Simulation summary

[MEAM (force field)] Ni₂Pt in Immm, no. 71, ε_[100] = -1%, uniaxial: volume = 12.3 Å³ per atom
[vdW-DF2] Hg₂O₄S in P2/c, no. 13, (001)-plane biaxial strain: -2%: volume = 17.8 Å³ per atom; vs lab value: unstrained Hg2O4S (P2/c): volume = 16.61 Å³/atom (diffraction)
[r2SCAN] AgCuZr₄ in C2/m, no. 12: volume = 20.3 Å³ per atom
[PET-MAD-S 1.6 (machine-learned potential)] CCr₄Mo₄N₇ in P3m1, no. 156, (0001)-plane biaxial strain: +2.4%: volume = 9.5 Å³ per atom
[PBE] Ge3Si3N8 in R3, -1% biaxial strain in the (0001) plane: volume = 10.5 Å³ per atom
[MACE-MPA-0+D3(BJ) (machine-learned potential)] cubic AlLaO₃ in Pm3̄m, no. 221, (001)-plane biaxial strain: +0.75%: volume = 11.0 Å³ per atom; vs lab value: unstrained AlLaO3 (Pm-3m): volume = 11.08 Å³/atom (diffraction)
[LDA] zinc-blende HfC in F-43m: volume = 15.2 Å³ per atom
[AM05] C₄Nb₅TiW₂ in Pm, no. 6, ε_[001] = +0.8%, uniaxial: volume = 13.2 Å³ per atom
[PET-OMat-S (machine-learned potential)] CsO₆Sn₂Y in P4/mmm, no. 123: volume = 14.1 Å³ per atom
[PBE] AsB₂GaSb₂ in P3m1, no. 156: volume = 20.2 Å³ per atom
[PBEsol] ordered Hf₀.₄Ti₀.₆N in R3̄m, no. 166, ε_[0001] = +0.8%, uniaxial: volume = 10.2 Å³ per atom
[SevenNet-l3i5+D3(BJ) (machine-learned potential)] Cs2PbCl3I3 in R3m: volume = 38.5 Å³ per atom